Computed values

| Formula | Symmetry | Case | Theory | Magnetization M [μB per atom] | measured |
|---|---|---|---|---|---|
| CaCu3V4O12 | C2/m | - | DFT (r2SCAN) | 0.03 | - |
| LaMnSi2 | Cmcm | -2% biaxial strain in the (100) plane | SCAN | 0.49 | unstrained LaMnSi2 (Cmcm): saturation moment per atom 0.45 μB (powder, 4.2 K, magnetisation extrapolated to infinite field) |
| monoclinic FeWSn2 | P2_1 | under biaxial strain of +2.4% in the (010) plane, other dimensions fixed | DFT-PBE | 0.55 | - |
| Co | Fm-3m | spins alternating (001) planes | DFT-PBE | 0.00 | Co (fcc, Fm-3m): saturation moment per atom 1.7 μB (bulk phase value) |